Simulation summary

* Mg$_3$BaGe$_8$O$_{20}$ (#6): mBJ (remark: doubtful) directionally averaged hole effective mass (harmonic mean) 3.073 mₑ
* Ni$_7$Fe$_2$Mn$_5$ (#123), +2.4% biaxial strain in the (001) plane: PBEsol ε$_{zz}$ (z normal to the (001) plane) -2.414 %
* NbSi$_5$C$_6$ (#115): GFN1-xTB (tight binding) frequency of the lowest Γ-point optical mode (negative values denote imaginary frequencies) 108.7 1/cm
* beta-MoMgO$_4$, +3% uniaxial strain along [100]: r2SCANh calculated bandgap 5.06 eV [measured: MoMgO4 (C2/m): optical gap = 4.97 eV (the energy at which the edge's Urbach tails converge, from 100 to 500 K, by optical absorption, on a single crystal)]
* Bi$_2$Hg$_3$S$_2$Cl$_8$ (#12): rev-vdW-DF2 formation energy from the elements -0.85 eV per atom
* Hf4SnS6Se4 (P3m1), at 0.5 GPa: GLLB-SC conduction-band effective mass 0.55 mₑ
* V$_3$WS$_4$Se$_2$Te$_2$ (#156): PBEsol+DMFT maximum dynamically screened moment of a d shell in the paramagnetic state 0.722 μB, maximum instantaneous local moment of a d shell 1.952 μB, ratio of the quasiparticle effective mass to the band mass 1.623
* WHfN$_2$ (#174), +1.6% biaxial strain in the (10-10) plane: rev-vdW-DF2 DOS within ~0.4 eV of E$_F$ 0.182 states/eV per atom